rhombohedral Bi2Te3, -1.2% uniaxial strain along [1-100]
functional: rVV10
theoretical electronic band gap: 0.25 eV
experimental value: unstrained Bi2Te3 (rhombohedral tetradymite, R-3m): band gap = 0.15 eV (spectroscopy)

ZnH4O2Br2 in C2/m
functional: DSH
theoretical electronic band gap: 6.54 eV

tetragonal HfCoAl5 in P4/mmm
functional: GGA-PBEsol
electron-phonon resistivity at 300 K: 10.6 μΩ cm

rhombohedral LiZnSH in R-3m
functional: PET-MAD-S 1.6 (machine-learned potential)
average volume per atom: 14.4 Å³/atom

monoclinic SrPb2O2Cl2 in C2/m
functional: HSE06+BSE
binding energy E_bind of the lowest momentum-direct exciton: 0.567 eV
lowest optically allowed excitonic transition energy: 2.947 eV
index of refraction n at a wavelength of 589 nm accounting for electron-hole attraction: 2.230

tetragonal HgAt2 in P42/nmc
functional: GGA-PBEsol
harmonic mean of the directional hole effective masses: 0.187 mₑ

hexagonal Ta3NbV2N6 in P-6
functional: GGA-PBEsol
density of states within about 0.4 eV of the Fermi energy: 0.249 states/eV per atom
G_VRH: 178.7 GPa
Young's modulus (Voigt–Reuss–Hill average): 448.1 GPa
c11: 525.4 GPa
c12: 226.4 GPa
c13: 139.2 GPa

tetragonal CsAgPo in P4/nmm, +2% biaxial strain in the (001) plane
functional: PBEsol+D3(BJ)-ATM+SOC
remark: without LO-TO splitting
ω_max(Γ): 100 cm^-1

orthorhombic CdHg4S5 in Imm2
functional: PET-OMat-S (machine-learned potential)
G_VRH: 17.28 GPa
Young's modulus (Voigt–Reuss–Hill average): 46.38 GPa
VRH Poisson's ratio: 0.342
longitudinal sound velocity vl (polycrystalline): 3.290 km s⁻¹
transverse acoustic velocity vT in polycrystalline form: 1.611 km s⁻¹
Debye temperature from elastic constants: 179.9 K

rhombohedral Hf2CSn in R3m
functional: HSE06
theoretical electronic band gap: 0.00 eV

Pb3SnSTe3 in R3m
functional: PBE0
average volume per atom: 32.0 Å³/atom

cubic Si in Ia-3, at 4.5 GPa
functional: HSE06
average volume per atom: 17.3 Å³/atom
experimental value: Si (Ia-3) at ambient pressure: volume = 18.26 Å³/atom (diffraction)

InScZnO4 in R3m
functional: LDA
conduction-band effective mass: 0.26 mₑ

1T-HfSe2
functional: PET-OMat-S+D3(BJ) (machine-learned potential)
average volume per atom: 24.3 Å³/atom

trigonal Pb4SiGe3 in P3m1, -0.75% biaxial strain in the (10-10) plane
functional: GGA-PBEsol
average volume per atom: 30.7 Å³/atom

Sc6Zn2AlIn3 in I4mm
functional: r²SCAN
average volume per atom: 20.5 Å³/atom

monoclinic Ti10CdIn in C2/m
functional: GGA-PBEsol
ΔHf: -0.05 eV atom⁻¹

TeSe2 in C2
functional: HSE06+D3(BJ)
theoretical Eg^dir: 1.291 eV

Zr2InN in R3m
functional: GGA-PBEsol
average volume per atom: 17.0 Å³/atom

trigonal In2CH2 in P-3m1
functional: PET-MAD-S 1.6 (machine-learned potential)
average volume per atom: 17.5 Å³/atom

rhombohedral RbYTe2 in R-3m
functional: HSE06
conduction-band effective mass: 0.48 mₑ

tetragonal Li2HfZnIn2 in I4mm
functional: GGA-PBEsol
density of states within about 0.4 eV of the Fermi energy: 0.360 states/eV per atom
G_VRH: 38.55 GPa
Young's modulus (Voigt–Reuss–Hill average): 94.16 GPa
highest phonon frequency at q = 0 for the cell used in the calculation: 383.9 cm^-1
energy relative to the composition-weighted average of Li2HfZn3 and Li2HfIn3 in their P4/mmm forms: -4.507 meV/atom
VRH Poisson's ratio: 0.221

Cd2Be4S5Se in R3m
functional: HSE06
ΔHf: -0.90 eV atom⁻¹

PbGe8Si3 in P3m1
functional: PET-OMAD-S (machine-learned potential)
average volume per atom: 23.3 Å³/atom

ScIn5N6 in P-4m2
functional: PET-OMat-S (machine-learned potential)
K0: 122 GPa

trigonal Mg2Y3Sn in P-3m1
functional: r²SCAN
c-axis resistivity scaling figure of merit (ρ0λ): 20.75 10⁻¹⁶ Ω m²

monoclinic Lu2ScZrP4 in P2/m
functional: PET-OMAD-S (machine-learned potential)
K0: 97 GPa

orthorhombic Sr2PtO4 in Cmmm
functional: HSE06
mass per unit volume: 6.154 g cm⁻³
average distance from each atom to its closest neighbor: 2.184 Å
unit-cell parameter a: 7.366 Å
b: 9.625 Å
cell parameter along the c axis: 3.306 Å
mean Sr-site bond distance (CN = 6): 2.491 Å

hexagonal Mn3Ge in P63/mmc, -2.25% uniaxial strain along [0001]
functional: r²SCAN
magnetic moment per atom: 2.57 μB per atom
experimental value: unstrained Mn3Ge (D0_22, I4/mmm): saturation moment per atom = 0.23 μB (298 K, composition Mn3.4Ge)

tetragonal SrNaN in I4mm
functional: SCAN
ΔHf: 0.14 eV atom⁻¹

monoclinic PtSeBr2 in P21/m
functional: rev-vdW-DF2
average volume per atom: 25.6 Å³/atom

rock-salt TaC in Fm-3m, -0.5% biaxial strain in the (110) plane
functional: SCAN
density of states within about 0.2 eV of the Fermi energy: 0.298 states/eV per atom
average Fermi velocity: 9.973 10⁵ m/s